DFT results

Task: estimate the DFT-PBEsol result for Ti₃MoN₂ in Imm2.
Answer: V/N 12.2 A^3/atom

Q: What does DFT (LDA) give for Ga₂TeSe in P6₃mc (biaxially strained by +1.5% in the (0001) plane)?
A: The V/N is 26.7 A^3/atom.

Q: What does DFT-PBEsol give for Ge₂BiSbS₅ in Cm (-0.5% axial strain in the [001] direction)?
A: The V/N is 23.0 A^3/atom.

As measured, unstrained NbRu (P4/mmm) has a volume of 15.21 Å³/atom (diffraction).
Q: What does SevenNet-0 (machine-learned potential) give for tetragonal NbRu (-0.5% axial strain in the [110] direction)?
A: The V/N is 16.2 A^3/atom.

Task: estimate the MACE-MPA-0 (machine-learned potential) result for SnGe₂SiO₈ in Imm2 (biaxially strained by +1.5% in the (100) plane).
Answer: V/N 10.2 A^3/atom

When MnZn3 (Pm-3m) is measured, the volume is 14.38 Å³/atom (diffraction).
Q: What does DFT-PBEsol give for MnZn₃ in P4/mmm?
A: The V/N is 13.1 A^3/atom.

Task: estimate the r2SCAN+D3(BJ) result for Cu₄SnN₄ in P-43m.
Answer: V/N 11.8 A^3/atom

Q: What does DFT-PBEsol give for Mg₅Hg₂O₇ in R-3m?
A: The V/N is 10.7 A^3/atom.

Task: estimate the EAM (force field) result for PtCu3 in Pm-3m.
Answer: V/N 11.8 A^3/atom

Task: estimate the DFT-PBEsol result for K2ClBr in R-3m (+0.75% biaxial strain in the (0001) plane).
Answer: V/N 32.6 A^3/atom

Task: estimate the rev-vdW-DF2 result for Co₂PCl in R3m.
Answer: V/N 16.5 A^3/atom

Q: What does DFT-PBEsol give for PdNiGeSi in Pmn2₁ (biaxially strained by +1.6% in the (001) plane)?
A: The V/N is 14.1 A^3/atom.

Task: estimate the PET-OMat-S (machine-learned potential) result for PdAgSn₂Al₂ in P-6m2.
Answer: V/N 21.0 A^3/atom

In experiments on CuInO2 (R-3m) at ambient pressure, the volume is 13.60 Å³/atom (diffraction).
Q: What does DFT-PBE give for copper indium oxide in P4mm (pressure: 6 GPa)?
A: The V/N is 11.8 A^3/atom.

Q: What does DFT-PBEsol give for GaAlNP in P3m1 (-2% axial strain in the [11-20] direction)?
A: The V/N is 15.3 A^3/atom.

Q: What does DFT-PBEsol give for Sn2GeSiO8 in P-4m2?
A: The V/N is 23.5 A^3/atom.

Q: What does DFT-r2SCAN give for Hg₃Cd₃STe₅ in Pmmm (pressure: 6 GPa)?
A: The V/N is 24.7 A^3/atom.

Q: What does PBE+U give for Ca3InFeO6 in R-3c?
A: The V/N is 12.8 A^3/atom.

Q: What does optB86b-vdW give for AlBAs₂ in P-3m1?
A: The V/N is 16.2 A^3/atom.

Experiment gives unstrained K2CaC2O6 (R-3m) a volume of 13.83 Å³/atom (diffraction).
Q: What does DFT (LDA) give for K₂CaC₂O₆ in R-3m (biaxially strained by -3% in the (10-10) plane)?
A: The V/N is 12.4 A^3/atom.

Q: What does PET-OMat-S (machine-learned potential) give for TiZnGa₂ in P4/mmm (+0.5% axial strain in the [001] direction)?
A: The V/N is 15.4 A^3/atom.

Task: estimate the DFT-PBE result for Zr6Mn7Ga8Ge8 in I4/mmm.
Answer: V/N 16.1 A^3/atom

As measured, Ge (Fd-3m) has a volume of 22.63 Å³/atom (diffraction).
Task: estimate the MS2 result for beta-tin Ge in I41/amd.
Answer: V/N 18.2 A^3/atom

Experimentally, GaTe (C2/m) has a volume of 29.94 Å³/atom (diffraction).
Task: estimate the DFT (LDA) result for hexagonal gallium(II) telluride in P6₃/mmc.
Answer: V/N 29.3 A^3/atom

Q: What does DFT-PBEsol give for scandium orthotantalate in Pc (biaxially strained by -2% in the (010) plane)?
A: The V/N is 10.4 A^3/atom.

Task: estimate the SevenNet-0 (machine-learned potential) result for W₃Ni₂ in P4/mmm.
Answer: V/N 14.0 A^3/atom

Task: estimate the CHGNet 0.3.0 (machine-learned potential) result for Cs₃Rb in Fm-3m (biaxially strained by +2% in the (111) plane).
Answer: V/N 110.2 A^3/atom

Q: What does DFT-PBEsol give for Ba2RuTaO6 in Fm-3m?
A: The V/N is 13.0 A^3/atom.

Measurements on Nb (Im-3m) at ambient pressure find a volume of 17.98 Å³/atom (diffraction).
Task: estimate the DFT-PBEsol result for Nb in Im-3m (at 12 GPa).
Answer: V/N 16.5 A^3/atom

Q: What does PET-OMat-S+D3(BJ) (machine-learned potential) give for GaB₃N₃P in Pmm2?
A: The V/N is 11.3 A^3/atom.

Q: What does PET-MAD-S 1.6 (machine-learned potential) give for lithium metaplumbate in C2/c?
A: The V/N is 10.7 A^3/atom.

Q: What does DFT-PBEsol give for KTl₂AsO₄ in I-42m?
A: The V/N is 19.2 A^3/atom.